compound & space group & case & theory & remark & result & measured \\
\hline
TiVO4 & I-4m2 & - & GGA-PBE & - & atomic volume 11.3 A^3/atom & - \\
ordered ZnS$_{0.5}$Te$_{0.5}$ & P3m1, trigonal & - & PW91 & - & atomic volume 24.6 A^3/atom & - \\
BaLaCd$_{10}$ & Pmmm, orthorhombic & - & PET-MAD-S 1.6 (machine-learned potential) & without LO-TO splitting & highest-frequency Γ mode without LO–TO splitting 149 1/cm & - \\
SnMoS4 & P2/m & - & MS2 & - & density of states within about 0.2 eV of the Fermi energy 0.384 states/eV per atom & - \\
MgPtAgGa & F$\bar{4}$3m, cubic & at p = 8 GPa & GGA-PBEsol & - & unit-cell edge length a 6.217 Å; mass per unit volume 10.97 g/cm³; average nearest-neighbor distance ⟨d$_{NN}$⟩ 2.692 Å; d$_{min}$(Pt–first shell) 2.692 Å; longest Pt–X distance (X = first-shell neighbor) 2.692 Å; volumetric strain -5.367 % & - \\
Sn3Si2Ge5 & R3m & +1.6% uniaxial strain along [0001] & GGA-PBE & - & unit-cell edge length a 4.207 Å; c-axis length 52.77 Å; mass per unit volume 4.777 g/cm³; average nearest-neighbor distance ⟨d$_{NN}$⟩ 2.553 Å; d$_{min}$(Si–first shell) 2.459 Å; longest Si–X distance (X = first-shell neighbor) 2.660 Å & - \\
Bi$_{3}$SbTe$_{6}$ & Pm, monoclinic & (001) plane strained biaxially by +4.5% & HSEsol & - & calculated smallest valence-to-conduction band gap at the same k-point 0.206 eV & - \\
CoSb$_{2}$Te$_{4}$ & - & 2D slab & GGA-PBEsol & - & magnetization M 0.15 μ_B/atom & - \\
ScGaAl2N4 & P-42m & +2.25% shear strain between [001] and [100] & GLLB-SC & doubtful & hole effective mass (harmonic mean over directions) 1.946 m₀ & - \\
Ca$_{3}$AsBi & Pm$\bar{3}$m, cubic & - & GGA-PBEsol & - & mass per unit volume 4.120 g/cm³; average nearest-neighbor distance ⟨d$_{NN}$⟩ 2.957 Å; unit-cell edge length a 5.461 Å; average distance from the As site to its 6 nearest neighbors 2.731 Å & - \\
diamond cubic Si & Fd$\bar{3}$m, cubic & - & GGA-PBE & - & unit-cell edge length a 5.470 Å; mass per unit volume 2.279 g/cm³; average nearest-neighbor distance ⟨d$_{NN}$⟩ 2.369 Å & a = 5.43 Å (298 K), density = 2328 kg/m³ (300 K, n-type) \\
CaSrPb2O6 & P4/mmm & - & SevenNet-l3i5 (machine-learned potential) & - & minimum optical phonon frequency ω$_{min}$ at the Γ point (imaginary modes negative) -220.7 1/cm & - \\
Sb$_{2}$Ba$_{2}$CuO$_{6}$ & I4/mmm, tetragonal & - & GGA-PBE & - & atomic volume 16.7 A^3/atom & - \\
LiInBr2I2 & P2/m & +2% biaxial strain in the (100) plane & DFT-LDA & - & calculated band gap E$_{g}$ 1.27 eV & - \\
Ag$_{2}$PdSn & Pm, monoclinic & +2% biaxial strain parallel to (001), zero out-of-plane strain & GGA-PBE & - & average nearest-neighbor distance ⟨d$_{NN}$⟩ 2.899 Å; d$_{min}$(Pd–first shell) 2.840 Å; longest Pd–X distance (X = first-shell neighbor) 3.194 Å & - \\
InGa$_{4}$N$_{3}$As$_{2}$ & R3m, rhombohedral & - & PET-OMAD-S (machine-learned potential) & without LO-TO splitting & highest-frequency Γ mode without LO–TO splitting 621 1/cm & - \\
BN & P6$_{3}$/mmc, hexagonal & - & GW (G₀W₀@PBE) & - & calculated smallest valence-to-conduction band gap at the same k-point 5.296 eV & BN (hexagonal (h-BN), P63/mmc): smallest direct gap = 6.45 eV (film, doped, 300 K, photocurrent excitation spectroscopy) \\
clinopyroxene MgGeO$_{3}$ & C2/c, monoclinic & +4.5% [001] uniaxial strain & r2SCAN+D3(BJ) & - & calculated smallest valence-to-conduction band gap at the same k-point 3.110 eV & unstrained MgGeO3 (Pbca): optical gap = 5.68 eV (polycrystal, 295 K, diffuse reflectance) \\
Pb$_{2}$HfTiO$_{6}$ & Fm$\bar{3}$m, cubic & - & MACE-MPA-0 (machine-learned potential) & without LO-TO splitting & highest-frequency Γ mode without LO–TO splitting 787 1/cm & - \\
ZnSiO$_{3}$ & R3c, rhombohedral & - & PET-OMat-S (machine-learned potential) & - & K$_{0}$ 230 GPa & ZnSiO3 (ilmenite): bulk modulus = 216 GPa (K' assumed 4, static compression XRD) \\
Ni$_{3}$Pd$_{3}$Sn$_{2}$ & Pmm2, orthorhombic & - & PET-OMat-S (machine-learned potential) & - & shear modulus (VRH average) 42.03 GPa; Young's modulus E in the Hill approximation 115.4 GPa; Hill-averaged Poisson ratio 0.373; polycrystalline P-wave velocity 4.502 km s⁻¹; transverse wave speed c$_{T}$ in a polycrystalline solid 2.025 km s⁻¹; Θ$_{D}$ (elastic) 276.7 K & - \\
WO$_{3}$ & Pm$\bar{3}$m, cubic & +2% biaxial strain parallel to (110), zero out-of-plane strain & GGA-PBE & - & minimum optical phonon frequency ω$_{min}$ at the Γ point (imaginary modes negative) -372.5 1/cm & - \\
MoSTe & - & sheet, +2% biaxial strain in its plane & GGA-PBEsol & doubtful & E$_{vac}$ − E$_{CBM}$ 3.62 eV & - \\
W$_{2}$MoS$_{6}$ & - & 2D slab, +4.8% uniaxial strain along the shortest lattice vector & PBE+rVV10L & - & E$_{vac}$ − E$_{CBM}$ 4.24 eV & - \\